{"formula": "TaMoPt4", "sg": "Pmmm", "xc": "r2SCAN meta-GGA", "total solar absorptance of a smooth, flat surface [%]": 38, "LSPR quality factor −ε′/ε″ (λ = 633 nm)": 0.00, "reflectivity R(λ = 633 nm) [%]": 58, "T_vis (daylight, 10 nm thick film) [%]": 14}
{"formula": "Cs2WO4", "sg": "Fd-3m", "xc": "r2SCAN meta-GGA", "formation energy [eV/atom]": -2.3}
{"formula": "NaAgO2", "sg": "Pnma", "xc": "r2SCAN meta-GGA", "maximum phonon frequency ω_max at the Gamma point (no NAC) [cm⁻¹]": 596}
{"formula": "BaAuH", "sg": "P-6m2", "xc": "HSE06 with spin-orbit coupling", "spin splitting at the bottom of the conduction band with the HSE06 hybrid functional [meV]": 331, "E_g (HSE06+SOC) [eV]": 1.88, "HSE06 spin-splitting energy ΔE at the VBM [meV]": 0.000, "Rashba parameter at the valence band maximum (HSE06) [eV Å]": 0.00, "HSE06 lowest direct band gap minus fundamental band gap, both including spin–orbit coupling [eV]": 0.57, "HSE06 VBM valley splitting [meV]": 0.000}
{"formula": "Zn3(BO3)As", "sg": "R3c", "xc": "r2SCAN meta-GGA", "formation energy [eV/atom]": -1.4}
{"formula": "MgSc2O4", "sg": "Fd-3m", "xc": "r2SCAN meta-GGA", "formation energy [eV/atom]": -3.6}
{"formula": "GeAs", "sg": "I4mm", "xc": "PBEsol with the coupling to phonons", "γ [mJ/(mol K²)]": 1.85}
{"formula": "La2O2Se", "sg": "I4/mmm", "case": "temperature: 300", "xc": "Boltzmann equation in PET-MAD, on a structure that the potential relaxed and DFT didn't", "relative coherence contribution to the lattice thermal conductivity at 300 K (BTE, machine-learned potential) [%]": 1, "relative weight of the four-phonon channel in the scattering of phonons that carry heat, from MLIP-based Boltzmann transport at 300 K [%]": 12, "phonon mean-free-path at a normalised accumulated thermal conductivity of 0.5 at 300 K (Peierls–Boltzmann equation, ML interatomic potential) [nm]": 20.7}
{"formula": "Ge4Se3I2", "sg": "P-3m1", "xc": "r2SCAN+D4", "V/N [Å³ per atom]": 27}
{"formula": "CdPSeS2", "sg": "C2/m", "xc": "rev-vdW-DF2", "V/N [Å³ per atom]": 23}
{"formula": "cubic ZrN", "xc": "r2SCAN meta-GGA", "minimum over directions of the r2SCAN phonon-limited resistivity ρ at 300 K [micro-ohm cm]": 14.45}
{"formula": "NiMnF6", "sg": "R-3", "xc": "r2SCAN+U", "density ρ [g/cm³]": 4.12, "formation energy with respect to competing phases [meV per atom]": -85}
{"formula": "YMn2PN", "sg": "Cmcm", "xc": "r2SCAN meta-GGA", "magnetization M [Bohr magnetons per atom]": 0.0}
{"formula": "Li5ReO6", "sg": "P3112", "xc": "r2SCAN meta-GGA", "formation energy [eV/atom]": -2.1}
{"formula": "Ca2MgPt3", "sg": "R-3m", "xc": "r2SCAN meta-GGA", "theoretical VBM–CBM gap [eV]": 0.0}
{"formula": "GaNH2", "sg": "P3m1", "xc": "r2SCAN+D4", "density ρ [g/cm³]": 3.40, "formation energy with respect to competing phases [meV per atom]": 44}
{"formula": "LiVRhGa", "sg": "F-43m", "xc": "HSE06 hybrid DFT", "theoretical VBM–CBM gap [eV]": 1.0}
{"formula": "monoclinic Rb2MoO4", "xc": "HSE06 hybrid DFT", "theoretical minimum vertical gap between the valence and conduction bands [eV]": 6.10}
{"formula": "MgAl2As2Se2S2", "sg": "P-3m1", "xc": "optB86b-vdW", "density ρ [g/cm³]": 3.56, "formation energy with respect to competing phases [meV per atom]": 27}
{"formula": "zinc-blende BP", "sg": "F-43m", "xc": "r2SCAN meta-GGA", "bulk modulus K [GPa]": 169, "observed": "bulk modulus 174 GPa (zinc blende, powder, 300 K, XRD in diamond anvil cell)"}
{"formula": "LuPdGe", "sg": "P-62m", "xc": "r2SCAN meta-GGA", "width of the photon-energy range with indefinite permittivity [eV]": 0.00, "CIE 1976 a,b chroma": 12, "CIELAB lightness": 78, "a*": -1, "CIE 1976 colour parameter b*": 12, "minimum plasma energy over polarizations [eV]": 2.99}
{"formula": "Ba2TiSnO6", "sg": "Fm-3m", "xc": "r2SCAN+rVV10", "magnetization M [Bohr magnetons per atom]": 0.0}
{"formula": "CsV3O6(SeO3)(TeO3)", "sg": "P63", "xc": "DFT (PBEsol)", "theoretical minimum vertical gap between the valence and conduction bands [eV]": 2.50}
{"formula": "Na2Nb2TeS3", "sg": "P3m1", "case": "temperature: 300", "xc": "Boltzmann equation in PET-MAD, on a structure that the potential relaxed and DFT didn't", "relative coherence contribution to the lattice thermal conductivity at 300 K (BTE, machine-learned potential) [%]": 1, "relative weight of the four-phonon channel in the scattering of phonons that carry heat, from MLIP-based Boltzmann transport at 300 K [%]": 7, "phonon mean-free-path at a normalised accumulated thermal conductivity of 0.5 at 300 K (Peierls–Boltzmann equation, ML interatomic potential) [nm]": 30.0}